Crystal & Symmetry & Case & Method & Volume [A^3/atom] & experiment \\
\hline
otavite (cadmium carbonate) & No. 167 & - & r2SCANh & 11 & volume 11.39 Å³/atom (diffraction) \\
europium iridium phosphide (Eu₂Ir₅P₂) & No. 166 & - & DFT (r2SCAN) & 17 & - \\
lithium hafnium titanium oxide (LiHfTiO₄) & No. 74 & NSP calculation & DFT (r2SCAN) & 12 & - \\
LiYSn & P63mc & - & optB86b-vdW & 23 & - \\
sodium niobium sulfide (NaNbS₆) & No. 9 & - & DFT (r2SCAN) & 22 & - \\
Mn₃GeN & No. 140 & - & DFT (r2SCAN) & 13 & - \\
antimony(III) telluride & No. 63 & - & r2SCAN+D4 & 31 & Sb2Te3 (R-3m): volume 31.24 Å³/atom (diffraction) \\
tungsten osmium boride (W₂OsB₂) & No. 71 & - & DFT (r2SCAN) & 11 & - \\
VBr3 & C2/m & - & r2SCAN+U+rVV10 & 28 & - \\
PtIBr & No. 2 & - & r2SCAN+rVV10 & 29 & - \\
cesium vanadium molybdenum oxide (CsVMo₂O₈) & No. 164 & - & r2SCAN+U & 19 & volume 18.45 Å³/atom (diffraction) \\
Cs2BeP2 & Cmc21 & - & DFT (r2SCAN) & 29 & - \\
hafnium vanadium fluoride (HfVF₆) & No. 148 & - & DFT (r2SCAN) & 16 & HfVF6 (Fm-3m): volume 16.25 Å³/atom (diffraction) \\
PbAs₂O₆ & No. 162 & - & r2SCAN+rVV10 & 13 & - \\
BaZnSn intermetallic & No. 187 & - & DFT (r2SCAN) & 32 & BaZnSn (P63/mmc): volume 31.37 Å³/atom (diffraction) \\
NaFe2O2N & P21 & - & DFT (r2SCAN) & 13 & - \\